We ran HSE12 on orthorhombic strontium zinc oxide (SrZnO2) (Pnma) and found that its calculated band gap is 4.35 eV. Experiment gives SrZnO2 (Pnma) a band gap of 3.95 eV (nanostructure, optical absorption edge).
When tetragonal CaCuO2 (P4/mmm) is calculated with DFT (LDA), the calculated band gap is 0.00 eV. Experimentally, CaCuO2 (P4/mmm) has a band gap of 1.5 eV.